Simulation summary

rev-vdW-DF2 predicts that Ag7Cu (space group I4/mmm, tetragonal) (remark: doubtful: it includes the strain energy of another functional's geometry) has an E_form of 0.04 eV per atom.
PBEsol gives Zr2Nb2Ge3 (space group C2/m) (+2.25% biaxial strain in the (001) plane) a calculated bandgap of 0.00 eV.
PBEsol gives CrNb5 (space group P4/mmm, tetragonal) a density of states within about 0.2 eV of the Fermi energy of 1.287 states/eV per atom.
PBEsol predicts that Cr2N4TaW (space group P3, trigonal) has a magnetic moment per atom of 0.22 Bohr magnetons per atom.
revTPSS gives ordered In0.75Ga0.25Te (space group Pmmm, orthorhombic) (-2.4% uniaxial strain along [010]) a density of states within about 0.2 eV of the Fermi energy of 0.432 states/eV per atom.
SOGGA predicts that Ga2Mg3Pd4 (space group P-3m1, trigonal) (+2.4% biaxial strain in the (0001) plane, other dimensions held) (remark: doubtful) has a density of states within about 0.2 eV of the Fermi energy of 0.377 states/eV per atom and an elastic strain energy of 15.01 meV per atom.
rev-vdW-DF2 predicts that F8GaNb (space group Cmmm, orthorhombic) has an E_form of -2.90 eV per atom.
HSE06 predicts that Rb4TeSSe4 (space group Cm) has a calculated smallest direct gap of 1.820 eV.
optPBE-vdW predicts that CO2 (space group P42/mnm, tetragonal) has an atomic volume of 14.6 A^3/atom. When CO2 (Pa-3) is measured, the volume is 14.82 Å³/atom (150 K, diffraction).
r²SCAN predicts that Li4Ag (space group I4/m) has a calculated density of 2.662 g/cm^3, a nearest-neighbor distance averaged over all atoms of 2.814 angstrom, a cell parameter a of 6.385 angstrom, a lattice parameter c of 4.150 angstrom and a mean bond length between the Li site and its 12 nearest neighbours of 2.888 angstrom.
PBEsol gives body-centered cubic Ni (remark: doubtful) a density of states within about 0.2 eV of the Fermi energy of 1.815 states/eV per atom.
PBEsol predicts that Pb2ZrTiO6 (space group Pmm2) (+1.5% biaxial strain in the (001) plane, other dimensions held) has a calculated smallest direct gap of 2.289 eV.
HSE06 predicts that La4Ni2PdPt (space group Pmm2, orthorhombic) has an atomic volume of 24.4 A^3/atom.
SevenNet-0 (machine-learned potential) predicts that AlAs3In5N3 (space group P3m1, trigonal) has a lowest zone-center optical phonon frequency (negative if imaginary) of 13.50 cm^-1.
PBEsol predicts that α-AlH3 (at 10 GPa) has a relative volume variation of -15.95 %.
r2SCAN-L predicts that Sb4O2S2TeSe (space group P-1) (P-1 order with 100% unlike pairs) (remark: doubtful: it includes the strain energy of another functional's geometry) has an E_form of -0.62 eV per atom.
MACE-MPA-0 (machine-learned potential) predicts that Ni2P4Pd2Ti3 (space group Pm, monoclinic) has a K0 of 141 GPa.
r²SCAN predicts that L10 CoPt has an atomic volume of 13.4 A^3/atom. As measured, it has a volume of 13.34 Å³/atom (diffraction).
r²SCAN gives F4MnZn (space group C2/c, monoclinic) a magnetic moment per atom of 0.83 Bohr magnetons per atom.
PET-OMat-S (machine-learned potential) gives CdGa2S2Se2 (space group P1) (on the lattice of MnGa2S2Se2) a G_Hill of 21.31 GPa, a modulus of elasticity (Hill average) of 54.84 GPa, a VRH Poisson's ratio of 0.287, a polycrystalline P-wave velocity of 3.903 km s⁻¹, a transverse wave speed cT in a polycrystalline solid of 2.135 km s⁻¹ and a Debye temperature (elastic) of 245.5 K.
SCAN predicts that Be2Pb5S5Se2 (space group Cm, monoclinic) has a directionally averaged hole effective mass (harmonic mean) of 0.773 m₀.
r²SCAN predicts that GaInSTe (space group Ima2, orthorhombic) (remark: doubtful) has a shortest Ga–neighbor distance in the first coordination shell of 3.153 angstrom and a maximum first-shell Ga–neighbour separation r_max of 3.520 angstrom.
TM predicts that FeS4Ti2 (space group C2/m, monoclinic) (at 2 GPa) has a density of states within about 0.2 eV of the Fermi energy of 0.529 states/eV per atom.
LDA gives TiPdSi2 (space group P4/mmm) (+2% biaxial strain in the (001) plane, other dimensions held) a calculated bandgap of 0.00 eV.
HSE06 predicts that BaO8P2Se (space group C2/m, monoclinic) (-3% biaxial strain in the (001) plane) has a cell parameter a of 7.918 angstrom, a cell parameter along the b axis of 5.070 angstrom, a lattice parameter c of 8.061 angstrom, a calculated density of 4.187 g/cm^3, a nearest-neighbor distance averaged over all atoms of 1.661 angstrom and a shortest P–neighbor distance in the first coordination shell of 1.507 angstrom.
rev-vdW-DF2 gives Sn2Te3 (space group R-3m) (+3.6% biaxial strain in the (0001) plane, other dimensions held) a density of states within about 0.2 eV of the Fermi energy of 0.633 states/eV per atom and an average in-plane stress (tensile positive) of 2.535 GPa.
r²SCAN gives Au4V (space group C2/m, monoclinic) (-2.4% biaxial strain in the (001) plane) an atomic volume of 16.8 A^3/atom.
r2SCAN+D3(BJ) predicts that C6N6O3 (space group P21, monoclinic) (at 6 GPa) has a calculated smallest direct gap of 2.935 eV.
r²SCAN gives antiperovskite Ba3OSn an atomic volume of 32.6 A^3/atom. Measurements on Ba3OSn (Pm-3m) find a volume of 32.34 Å³/atom (diffraction).
r²SCAN predicts that IrSc3Zn2 (space group I4/mmm, tetragonal) (+2% biaxial strain in the (001) plane) has an atomic volume of 18.1 A^3/atom.
GLLB-SC gives wurtzite CdTe (space group P63mc, hexagonal) (-1.6% biaxial strain in the (10-10) plane) a directionally averaged hole effective mass (harmonic mean) of 0.251 m₀. As measured, unstrained CdTe (F-43m) has a hole mass of 0.72 mₑ (of the heavy hole).
PET-OMAD-S (machine-learned potential) predicts that LaRuZn4 (space group F-43m) has an E_form of -0.16 eV per atom.